Task: estimate the DFT-r2SCAN result for Sr₁₆LaY₇Ta₈O₄₈ [I4/m].
Answer: magnetic moment 0.00 μB/atom

Task: estimate the DFT-r2SCAN result for a (112)-oriented surface of Rh₂Ge [Pnma].
Answer: surface energy γ 1.82 J/m2

Task: estimate the HSE06 (on a learned potential's structures, which DFT didn't relax again where its forces were small, with any size correction from that potential's own relaxations, and in HSE06's lattice) result for α-Fe₂O₃.
Answer: copper interstitial migration energy along the most favorable pathway (HSE06) 1.775 eV

Task: estimate the DFT-r2SCAN result for SrSi₂O₅ [Cmce].
Answer: energy relative to competing phases 117 meV per atom

Task: estimate the DFT-r2SCAN result for Ta₄Ru [R3̄m].
Answer: magnetic moment 0.00 μB/atom

Task: estimate the DFT-r2SCAN result for ZrPd2Zn [Pmmn].
Answer: E_form -0.70 eV per atom

Task: estimate the HSE06+D3 result for CaBiSe₂F [P4/nmm].
Answer: magnetic moment 0.00 μB/atom

Q: What does DFT-r2SCAN give for Mg3Zr5 [Pmm2]?
A: The G is 28 GPa and the E-modulus is 74 GPa.

Q: What does r2SCAN+rVV10 give for Ga₃SiCN₃ [Pmn2₁]?
A: The theoretical density is 5.50 g cm⁻³, the energy relative to competing phases is 61 meV per atom and the energy of cohesion is 5.13 eV per atom.

Q: What does DFT-r2SCAN give for a neutral missing Zn atom (VZn) in ZnAl₂S₄ [I4̄] (Zn-rich)?
A: The energy of formation is 4.74 eV.

Task: estimate the r2SCAN+rVV10 result for Ba₂ZnS₃ [Pnma].
Answer: average volume per atom 26.4 Å^3/atom
When it is measured, the volume is 26.74 Å³/atom (diffraction).

Q: What does DFT-r2SCAN give for a (001)-oriented surface of La₂GeS [I4₁/amd]?
A: The E_vac − E_F is 3.23 eV.

Task: estimate the r2SCAN+rVV10 result for rock-salt CaTe.
Answer: bulk modulus B_0 42 GPa
Experiment gives it a bulk modulus of 42 GPa (rock-salt).

Q: What does DFT-HSE06 give for Ca₃SbBO₃ [P6₃/mmc] (carriers: electrons)?
A: The effective mass m* of electrons along the axis of smallest mass from the HSE06 hybrid functional is 0.51 m_0, the HSE06 electron effective mass along the heaviest direction is 1.58 m_0, the assured m*_DOS,e (HSE06) is 1.59 m_0, the electron Fermi-surface complexity factor calculated with the HSE06 hybrid functional is 3.7, the assured electron complexity factor (HSE06) is 3.7 and the minimum vertical separation between the two lowest conduction bands near the CBM (HSE06) is 0.09 eV.

Task: estimate the DFT-HSE06 result for BaSr₃Hf₄O₁₂ [P4/mmm].
Answer: average volume per atom 14.1 Å^3/atom

Q: What does an optimally tuned hybrid (PBE-based) give for Lu₂UO₆ [Immm]?
A: The tuned amount of Fock exchange in the short range is 21.6 % and the spatial spread of the Wannier orbital on which the hybrid functional is tuned is 1.20 Å².